We ran TPSS on CdSe (Fm-3m) and found that its cell volume per atom is 23 Å^3/atom. In experiments on CdSe (P63mc), the volume is 28.05 Å³/atom (diffraction).